Relaxed structures from a DFT study of Fe on Zr's site in ZrO2 (P21/c)

They can include metastable forms and reference structures, such as a clean host or a free molecule. Learned potentials proposed many of the starting structures, and made any amorphous part.

A periodic cell (FeO48Zr23, charge -3, atomic moments summing to 3.1 μB), relaxed in r2SCAN with forces of up to 0.16 eV/Å left:
72
Lattice="6.0144 -5.2253 -5.2696 6.0144 5.2253 -5.2696 3.4302 0 10.5104" pbc="T T T"
O 8.456 0.809 -7.046
Zr 10.275 -0.226 -6.798
Zr 7.359 -2.864 -6.37
Zr 7.324 2.424 -6.362
O 9.096 -1.764 -6.122
O 10.929 1.236 -5.337
O 6.188 3.862 -5.285
O 6.299 -1.263 -5.18
O 11.431 -1.273 -5.146
O 8.147 -3.414 -4.495
O 8.071 1.772 -4.438
Zr 4.767 -2.455 -4.169
Zr 9.824 -2.39 -4.195
Zr 9.81 2.878 -4.158
Zr 6.908 0.218 -3.759
Zr 12.063 0.239 -3.742
Fe 6.816 -4.331 -3.482
O 8.678 -0.823 -3.484
O 5.345 1.337 -2.779
O 10.477 1.363 -2.736
O 5.081 -3.834 -2.618
O 5.85 -1.295 -2.535
O 10.971 -1.33 -2.525
O 5.734 3.829 -2.484
O 2.533 0.861 -1.85
O 7.658 0.862 -1.819
O 12.818 0.867 -1.831
O 7.642 -4.412 -1.626
Zr 4.252 -0.236 -1.561
Zr 9.395 -0.212 -1.543
Zr 14.595 -0.228 -1.544
Zr 6.459 -2.849 -1.137
Zr 6.464 2.408 -1.144
O 3.083 -1.774 -0.859
O 8.228 -1.747 -0.854
O 8.236 3.427 -0.855
O 4.919 1.266 -0.146
O 10.054 1.269 -0.127
O 5.392 -1.254 0.088
O 10.539 -1.255 0.099
O 12.38 1.741 0.798
O 7.227 1.756 0.815
O 7.22 -3.438 0.863
Zr 8.973 -2.405 1.072
Zr 8.97 2.84 1.067
Zr 6.052 0.218 1.506
Zr 11.214 0.231 1.523
O 12.908 -0.872 1.776
O 2.753 -0.847 1.809
O 7.814 -0.837 1.763
O 7.793 4.36 1.781
O 9.658 -3.902 2.455
O 4.495 1.357 2.495
O 9.607 1.363 2.493
O 5.068 -1.351 2.735
O 10.101 -1.37 2.717
O 10.149 3.883 2.669
O 6.819 0.881 3.428
Zr 3.337 -0.233 3.657
Zr 8.55 -0.231 3.714
Zr 5.641 -2.829 4.15
Zr 5.626 2.397 4.146
O 7.371 -1.734 4.412
O 7.285 3.54 4.424
O 9.142 -3.918 5.026
O 9.184 1.233 5.124
O 4.064 1.28 5.12
O 4.53 -1.262 5.334
O 6.404 1.748 6.046
Zr 8.159 2.898 6.336
Zr 5.232 0.215 6.735
O 6.958 -0.871 7.03

A periodic cell (FeO48Zr23, charge -4, net moment 2 μB), relaxed in HSE06 with forces of up to 0.10 eV/Å left:
72
Lattice="6.0144 -5.2253 -5.2696 6.0144 5.2253 -5.2696 3.4302 0 10.5104" pbc="T T T"
O 8.451 0.823 -7.069
Zr 10.287 -0.209 -6.808
Zr 7.365 -2.87 -6.367
Zr 7.323 2.418 -6.363
O 9.076 -1.708 -6.11
O 10.933 1.229 -5.318
O 6.166 3.839 -5.299
O 6.298 -1.252 -5.189
O 11.426 -1.278 -5.137
O 8.226 -3.477 -4.606
O 8.078 1.757 -4.452
Zr 4.788 -2.471 -4.168
Zr 9.813 -2.385 -4.214
Zr 9.813 2.874 -4.156
Zr 6.904 0.211 -3.761
Zr 12.072 0.245 -3.745
O 8.663 -0.846 -3.467
Fe 6.884 -4.17 -3.398
O 5.361 1.335 -2.8
O 10.486 1.359 -2.734
O 5.034 -3.805 -2.591
O 10.961 -1.327 -2.514
O 5.824 -1.247 -2.529
O 5.694 3.788 -2.458
O 2.553 0.894 -1.899
O 7.667 0.864 -1.834
O 12.816 0.869 -1.842
Zr 4.243 -0.239 -1.568
O 7.64 -4.474 -1.508
Zr 9.394 -0.215 -1.543
Zr 14.593 -0.225 -1.548
Zr 6.462 -2.85 -1.142
Zr 6.467 2.395 -1.141
O 3.06 -1.757 -0.837
O 8.234 -1.735 -0.831
O 8.242 3.395 -0.844
O 4.938 1.272 -0.164
O 10.059 1.264 -0.133
O 10.538 -1.255 0.103
O 5.356 -1.239 0.097
O 7.23 1.742 0.812
O 12.383 1.719 0.772
O 7.227 -3.432 0.894
Zr 8.969 -2.403 1.071
Zr 8.963 2.834 1.064
Zr 6.045 0.214 1.511
Zr 11.218 0.234 1.52
O 2.75 -0.891 1.849
O 12.902 -0.877 1.777
O 7.804 -0.839 1.771
O 7.79 4.347 1.786
O 9.676 -3.908 2.435
O 4.5 1.356 2.485
O 9.611 1.363 2.481
O 5.077 -1.36 2.736
O 10.082 -1.369 2.712
O 10.139 3.885 2.676
O 6.825 0.891 3.414
Zr 3.313 -0.237 3.666
Zr 8.546 -0.237 3.709
Zr 5.646 -2.831 4.15
Zr 5.632 2.396 4.143
O 7.363 -1.72 4.415
O 7.275 3.552 4.43
O 9.135 -3.901 4.969
O 9.195 1.228 5.109
O 4.09 1.288 5.117
O 4.516 -1.268 5.344
O 6.421 1.734 6.02
Zr 8.153 2.901 6.335
Zr 5.244 0.215 6.73
O 6.938 -0.89 7.048

A periodic cell (FeO48Zr23, charge +2, net moment 8 μB), relaxed in DD-RSH-CAM with forces of up to 0.13 eV/Å left:
72
Lattice="6.0144 -5.2253 -5.2696 6.0144 5.2253 -5.2696 3.4302 0 10.5104" pbc="T T T"
O 8.577 0.933 -7.145
Zr 10.246 -0.214 -6.809
Zr 7.387 2.385 -6.392
O 9.051 -1.712 -5.998
O 10.939 1.294 -5.458
O 6.253 -1.27 -5.127
O 11.377 -1.254 -5.131
O 6.173 4.138 -5.083
O 8.127 1.7 -4.509
O 7.948 -3.639 -4.409
Zr 9.799 2.835 -4.169
Zr 9.912 -2.346 -4.137
Zr 12.093 0.24 -3.776
Zr 6.921 0.235 -3.746
O 8.591 -0.988 -3.412
O 5.494 -3.902 -2.851
O 10.53 1.323 -2.806
O 5.371 1.355 -2.765
O 5.756 -1.3 -2.496
O 10.956 -1.349 -2.527
O 5.813 3.873 -2.458
O 7.72 0.924 -1.892
O 12.885 0.923 -1.923
O 7.777 -4.301 -1.815
O 2.516 0.953 -1.8
Zr 9.397 -0.226 -1.554
Zr 4.207 -0.18 -1.516
Zr 6.407 -2.73 -1.107
Zr 6.517 2.366 -1.108
O 3.039 -1.69 -0.766
O 8.16 -1.698 -0.81
O 8.189 3.573 -0.782
O 10.111 1.264 -0.171
O 4.913 1.294 -0.118
O 5.369 -1.266 0.121
O 10.501 -1.285 0.099
O 7.277 -3.569 0.671
O 7.282 1.677 0.74
O 12.435 1.694 0.757
Zr 8.941 -2.394 1.049
Zr 8.973 2.82 1.078
Zr 6.084 0.22 1.516
Zr 11.214 0.226 1.485
Fe 0.885 -0.097 1.735
O 7.744 4.268 1.845
O 2.622 -0.912 1.891
O 7.755 -0.937 1.853
O 12.897 -0.933 1.871
O 9.661 -3.853 2.45
O 4.494 1.332 2.494
O 9.668 1.332 2.463
O 10.101 -1.31 2.729
O 10.085 3.873 2.745
O 4.984 -1.37 2.755
O 6.832 0.906 3.389
Zr 8.525 -0.2 3.72
Zr 8.509 4.933 3.674
Zr 3.525 -0.3 3.753
Zr 10.796 -2.728 4.034
Zr 5.681 -2.869 4.149
Zr 5.631 2.383 4.16
O 7.361 -1.703 4.5
O 7.327 3.506 4.477
O 9.052 -3.788 4.922
O 4.102 1.239 5.113
O 9.24 1.311 5.103
O 4.536 -1.291 5.388
O 6.404 1.71 6.04
Zr 8.092 2.853 6.35
Zr 8.079 -2.353 6.4
Zr 5.193 0.237 6.783
O 6.87 -0.888 7.135

A periodic cell (FeO48Zr23, charge -4, net moment 4 μB), relaxed in DD-RSH-CAM with forces of up to 0.18 eV/Å left:
72
Lattice="6.0144 -5.2253 -5.2696 6.0144 5.2253 -5.2696 3.4302 0 10.5104" pbc="T T T"
O 8.537 0.915 -7.124
Zr 10.351 -0.16 -6.828
Zr 7.337 2.413 -6.355
Zr 7.366 -2.845 -6.349
O 9.11 -1.705 -6.098
O 10.802 1.301 -5.316
O 6.379 -1.279 -5.228
O 6.188 3.918 -5.211
O 11.401 -1.288 -5.132
O 8.134 -3.46 -4.537
O 8.058 1.741 -4.474
Zr 9.764 -2.383 -4.213
Zr 9.803 2.843 -4.15
Zr 6.853 0.196 -3.755
Zr 12.051 0.234 -3.774
O 8.62 -0.884 -3.42
O 5.325 1.327 -2.778
O 5.312 -3.853 -2.739
O 10.492 1.354 -2.739
O 5.811 -1.33 -2.499
O 10.941 -1.328 -2.504
O 5.769 3.806 -2.493
O 2.55 0.9 -1.871
O 12.828 0.915 -1.874
O 7.82 -4.255 -1.811
O 7.661 0.9 -1.842
Zr 4.235 -0.238 -1.546
Zr 9.37 -0.222 -1.547
Zr 14.57 -0.19 -1.533
Zr 6.455 -2.926 -1.105
Zr 6.472 2.401 -1.119
O 3.035 -1.713 -0.782
O 8.214 -1.706 -0.785
O 8.192 3.508 -0.786
O 4.944 1.268 -0.155
O 10.064 1.279 -0.141
O 5.341 -1.243 0.134
O 10.535 -1.248 0.112
O 7.235 -3.479 0.819
O 7.257 1.719 0.788
O 12.385 1.741 0.755
Zr 8.97 -2.377 1.069
Zr 8.954 2.862 1.086
Zr 6.052 0.223 1.511
Zr 11.235 0.253 1.522
Fe 0.966 0.195 1.589
O 7.768 -0.881 1.825
O 12.927 -0.87 1.793
O 7.757 4.336 1.826
O 2.644 -0.936 1.879
O 9.665 -3.884 2.438
O 4.536 1.354 2.468
O 9.644 1.369 2.48
O 10.083 -1.332 2.708
O 10.085 3.901 2.727
O 4.996 -1.338 2.753
O 6.84 0.919 3.403
Zr 3.342 -0.192 3.687
Zr 8.546 -0.225 3.728
Zr 5.637 2.406 4.14
Zr 5.633 -2.829 4.16
O 7.34 -1.689 4.443
O 7.299 3.554 4.453
O 9.148 -3.89 5.001
O 4.103 1.301 5.113
O 9.201 1.282 5.089
O 4.502 -1.259 5.387
O 6.415 1.732 6.02
Zr 8.187 -2.371 6.318
Zr 8.129 2.886 6.342
Zr 5.231 0.229 6.772
O 6.862 -0.91 7.12

A periodic cell (FeO48Zr23, charge +2, net moment 6 μB), relaxed in HSE06:
72
Lattice="6.0144 -5.2253 -5.2696 6.0144 5.2253 -5.2696 3.4302 0 10.5104" pbc="T T T"
O 8.583 0.934 -7.14
Zr 10.258 -0.241 -6.809
Zr 7.406 2.376 -6.396
O 9.067 -1.708 -6.023
O 10.93 1.302 -5.465
O 6.249 -1.243 -5.15
O 11.396 -1.26 -5.131
O 6.211 4.307 -4.944
O 7.992 -3.58 -4.476
O 8.133 1.709 -4.484
Zr 9.834 2.808 -4.205
Zr 9.912 -2.364 -4.143
Zr 12.099 0.234 -3.775
Zr 6.922 0.224 -3.746
O 8.602 -0.986 -3.431
O 5.489 -3.995 -2.926
O 5.362 1.317 -2.758
O 10.517 1.323 -2.809
O 5.776 -1.375 -2.518
O 10.985 -1.35 -2.528
O 5.801 3.824 -2.444
O 7.646 -4.414 -1.899
O 7.7 0.87 -1.862
O 12.853 0.914 -1.895
O 2.526 0.931 -1.78
Zr 9.411 -0.236 -1.557
Zr 14.53 -0.244 -1.577
Zr 4.241 -0.205 -1.521
Zr 6.486 -2.816 -1.147
Zr 6.518 2.348 -1.095
O 3.053 -1.704 -0.774
O 8.204 -1.747 -0.835
O 8.217 3.496 -0.812
O 10.088 1.267 -0.166
O 4.903 1.277 -0.108
O 5.394 -1.274 0.106
O 10.528 -1.272 0.09
O 7.271 -3.536 0.713
O 7.26 1.699 0.788
O 12.411 1.716 0.759
Zr 8.952 -2.386 1.063
Zr 8.972 2.823 1.089
Zr 6.06 0.21 1.523
Zr 11.212 0.225 1.482
O 2.516 -0.864 1.828
O 7.756 -0.918 1.84
O 7.776 4.314 1.825
O 12.894 -0.927 1.86
Fe 0.944 0.002 1.861
O 9.658 -3.853 2.459
O 4.481 1.338 2.506
O 9.66 1.334 2.472
O 4.885 -1.351 2.728
O 10.106 -1.305 2.715
O 10.099 3.881 2.79
O 6.817 0.887 3.421
Zr 8.537 -0.187 3.716
Zr 3.421 -0.235 3.759
Zr 10.802 -2.746 4.036
Zr 5.634 -2.846 4.141
Zr 5.645 2.388 4.169
O 7.35 -1.709 4.469
O 7.398 3.494 4.476
O 9.042 -3.765 4.912
O 4.074 1.26 5.116
O 9.243 1.35 5.115
O 4.528 -1.269 5.39
O 6.396 1.734 6.069
Zr 8.077 -2.363 6.361
Zr 8.119 2.867 6.38
Zr 5.198 0.233 6.787
O 6.884 -0.888 7.116

A periodic cell (FeO48Zr23, charge +1, net moment 5 μB), relaxed in DD-RSH-CAM with forces of up to 0.19 eV/Å left:
72
Lattice="6.0144 -5.2253 -5.2696 6.0144 5.2253 -5.2696 3.4302 0 10.5104" pbc="T T T"
O 8.572 0.935 -7.137
Zr 10.233 -0.233 -6.794
Zr 7.356 2.402 -6.38
O 9.035 -1.726 -5.987
O 10.917 1.302 -5.427
O 6.253 -1.267 -5.139
O 11.385 -1.254 -5.138
O 6.209 4.026 -5.093
O 8.111 1.715 -4.489
O 8.049 -3.664 -4.35
Zr 9.776 2.852 -4.165
Zr 9.902 -2.345 -4.147
Zr 6.914 0.227 -3.753
Zr 12.091 0.239 -3.769
O 8.593 -0.976 -3.41
O 5.519 -3.924 -2.804
O 5.37 1.341 -2.774
O 10.516 1.34 -2.801
O 5.773 -1.327 -2.521
O 10.957 -1.331 -2.527
O 5.805 3.872 -2.483
O 7.708 0.919 -1.891
O 12.872 0.958 -1.943
O 2.526 0.929 -1.825
O 7.737 -4.298 -1.656
Zr 4.209 -0.204 -1.547
Zr 9.39 -0.219 -1.546
Zr 14.559 -0.184 -1.544
Zr 6.398 -2.747 -1.112
Zr 6.516 2.374 -1.119
O 3.026 -1.686 -0.756
O 8.152 -1.658 -0.786
O 8.211 3.527 -0.785
O 10.112 1.262 -0.16
O 4.922 1.288 -0.135
O 5.357 -1.271 0.116
O 10.511 -1.28 0.105
O 7.309 -3.594 0.634
O 7.274 1.689 0.746
O 12.459 1.66 0.727
Zr 8.96 -2.384 1.043
Zr 8.956 2.846 1.102
Zr 6.077 0.229 1.505
Zr 11.219 0.231 1.499
Fe 0.838 -0.053 1.64
O 7.738 -0.949 1.85
O 12.896 -0.935 1.878
O 2.568 -0.845 1.895
O 7.751 4.303 1.851
O 9.68 -3.875 2.412
O 4.517 1.344 2.482
O 9.67 1.343 2.466
O 4.938 -1.35 2.748
O 10.075 -1.334 2.73
O 10.083 3.896 2.766
O 6.849 0.93 3.367
Zr 8.516 -0.218 3.718
Zr 3.484 -0.273 3.756
Zr 5.658 -2.855 4.149
Zr 10.723 -2.81 4.059
Zr 5.658 2.399 4.147
O 7.309 -1.66 4.498
O 7.328 3.562 4.49
O 9.167 -3.821 4.967
O 4.117 1.254 5.09
O 9.231 1.289 5.098
O 4.522 -1.287 5.393
O 6.422 1.698 6.014
Zr 8.144 -2.432 6.323
Zr 8.098 2.852 6.345
Zr 5.226 0.215 6.767
O 6.891 -0.927 7.119
